Compound	Space group	Case	Functional	Remark	Result	measured
BaKO6V2	Fm-3m	-	PET-OMat-S (machine-learned potential)	without LO-TO splitting	highest phonon wavenumber at q = 0 (without LO–TO splitting) 480 cm^-1	-
Br6Cs2HgSn	R-3	+3.6% biaxial strain in the (0001) plane	evGW0@r²SCAN	-	calculated bandgap 1.35 eV	-
ordered Hg0.5Zn0.5C2N2S2	I-4	-	PBEsol	-	ε(0) 5.1	-
Al3LuO6	R3	-	r²SCAN	-	volume per atom 9.5 Å³/atom	-
F4N2V	P-1	-	vdW-DF2	-	formation enthalpy -2.15 eV per atom	-
zinc blende MgSe	-	+1% biaxial strain in the (110) plane	PET-OMAD-S (machine-learned potential)	-	volume per atom 26.4 Å³/atom	-
F6GaNb	P312	-	PBEsol	doubtful	lattice parameter a 5.617 Å; cell length c 5.452 Å	-
AuIrVW	Pmmm	-	HSE06	-	volume per atom 14.7 Å³/atom	-
AuGa2Zr	P4/mmm	-	PET-OMAD-S (machine-learned potential)	without LO-TO splitting	highest phonon wavenumber at q = 0 (without LO–TO splitting) 222 cm^-1	-
LaS2Y	P4/mmm	-	rev-vdW-DF2	-	volume per atom 23.0 Å³/atom	-
alpha-PbO2-type GeO2	-	+3.6% shear strain between [001] and [010]	r²SCAN	without LO-TO splitting	highest phonon wavenumber at q = 0 (without LO–TO splitting) 825 cm^-1	unstrained GeO2 (rutile-type, P42/mnm): highest zone-centre phonon = 873 cm⁻¹ (300 K, micro-Raman spectroscopy)
I6Mn2Pb	C2/m	-	rVV10	without LO-TO splitting	highest phonon wavenumber at q = 0 (without LO–TO splitting) 152 cm^-1	-
AgTlGeF6	P312	-3% biaxial strain in the (0001) plane	PBEsol	-	volume per atom 17.7 Å³/atom	-
AgAsCaO4	Cmcm	-	N12	-	calculated minimum direct band gap 2.620 eV	-
As2In5NP2	R3m	-2.4% biaxial strain in the (0001) plane	HSE06	-	calculated bandgap 0.00 eV	-
Cs4TeSe	P4/mmm	-	LDA (VWN)	doubtful	hole effective mass mh* harmonically averaged over directions 2.016 m₀	-
ordered InSi0.5Ge0.5O3	P31m	-	HSE06	-	electron effective mass 0.30 m₀	-
Al2B4N5P	R3	-	PBEsol	-	volume per atom 8.8 Å³/atom	-
calcite-type CMgO3	-	-4.5% uniaxial strain along [1-100], other dimensions held	HSE06	-	calculated bandgap 7.07 eV	-
chalcopyrite BeN2Si	-	-	SOGGA	-	formation enthalpy -1.35 eV per atom	-
AlH5Rb2	P4/mmm	-	HSE06	-	single-crystal elastic constant C13 10.64 GPa; single-crystal elastic constant C33 54.30 GPa; single-crystal elastic constant C44 16.74 GPa; Voigt-Reuss-Hill Poisson ratio ν_VRH 0.200; vL (polycrystal) 4.045 km s⁻¹; transverse sound velocity vt of the polycrystalline aggregate 2.477 km s⁻¹	-
CsSiH2	C2	-	r²SCAN	-	formation enthalpy -0.20 eV per atom	-
Al3PtTi2	Cmmm	-	PET-OMat-S (machine-learned potential)	-	lowest zone-center optical phonon frequency (negative if imaginary) 104.6 cm^-1	-
CoCu3Pt2	Cmcm	-	EAM (force field)	-	volume per atom 12.2 Å³/atom	-
CaGeIn	P63/mmc	-	r²SCAN	without LO-TO splitting	highest phonon wavenumber at q = 0 (without LO–TO splitting) 230 cm^-1	-
CdPbSe2	R-3m	+1% uniaxial strain along [0001]	GW (G0W0@r²SCAN)	-	calculated bandgap 0.97 eV	-
PPtY	P-6m2	-	r²SCAN+SOC	-	DOS within ~0.2 eV of EF 0.362 states/eV per atom; Fermi velocity averaged over the Fermi surface 5.554 10⁵ m/s	-
ordered Mg0.25Zn0.75Se0.75Te0.25	P3m1	-	evGW0@r²SCAN	-	calculated minimum direct band gap 1.985 eV	-
Ba2Cl2FH	P-4m2	-	r²SCAN+rVV10	-	formation enthalpy -2.81 eV per atom	-
ordered Mg0.5Cd0.5S0.5Se0.5	P3m1	+3% biaxial strain in the (0001) plane, other dimensions held	GW (G0W0@r²SCAN)	-	calculated minimum direct band gap 2.460 eV	-
IrMo2Zn	P4/mmm	-	PBEsol	-	DOS within ~0.2 eV of EF 0.860 states/eV per atom; Fermi velocity averaged over the Fermi surface 3.824 10⁵ m/s; Voigt–Reuss–Hill shear modulus 67.35 GPa; Hill-averaged Young's modulus 185.9 GPa; single-crystal elastic constant C11 301.3 GPa; single-crystal elastic constant C12 260.7 GPa	-
LaYSeS	R3m	-	PBEsol	-	lowest zone-center optical phonon frequency (negative if imaginary) 122.5 cm^-1; phonon-limited in-plane resistivity ρab at room temperature 20.71 μΩ-cm; phonon-limited electrical resistivity ρc at room temperature 48.05 μΩ-cm; e-ph coupling constant 0.313; average distance an electron travels between collisions at room temperature 7.878 nm	-